Computed values

alpha-CsCl [Pm-3m], -1.5% biaxial strain in the (001) plane | DFT (PBE) | volume: 36.2 Å³/atom; vs experiment: unstrained CsCl (Pm-3m): volume = 34.84 Å³/atom (diffraction)
ordered Sn$_{0.125}$Si$_{0.875}$C [P3m1] | PBEsol+D3(BJ) | theoretical smallest direct gap: 2.166 eV
TlGaSeTe [Fmmm] | DFT (PBEsol) | formation energy: -0.42 eV/atom
Cl$_{8}$I$_{3}$Sb [P$\bar{1}$], ε_[100] = -0.5%, uniaxial | PBE+D3(BJ) | longest distance from I to its first shell of neighbours: 2.917 Å
trigonal BaSi2 [P-3m1], -1.5% biaxial strain in the (0001) plane | r2SCAN meta-GGA | density of states within about 0.2 eV of the Fermi level: 0.265 states/eV per atom | mean Fermi velocity: 5.787 10⁵ m/s | energy relative to the unstrained cell: 5.200 meV/atom | mean in-plane stress, positive in tension: -2.235 GPa
layered Li$_{2}$MnO$_{3}$ [C2/m], ε_[010] = +0.8%, uniaxial | PBE+U | largest spin moment on one atom: 2.923 μB; vs experiment: unstrained Li2MnO3 (C2/m): ordered moment = 2.296 μB (single crystal, for Mn, 10 K, single-crystal neutron diffraction)
Rh$_{2}$Th [P6$_{3}$/mmc], under 4.5 GPa | PET-OMat-S (machine-learned potential) (remark: without LO-TO splitting) | highest zone-center phonon frequency: 159 cm-1
B-type lanthanum oxide | DFT (PBE) | shortest distance from La to another atom: 2.360 Å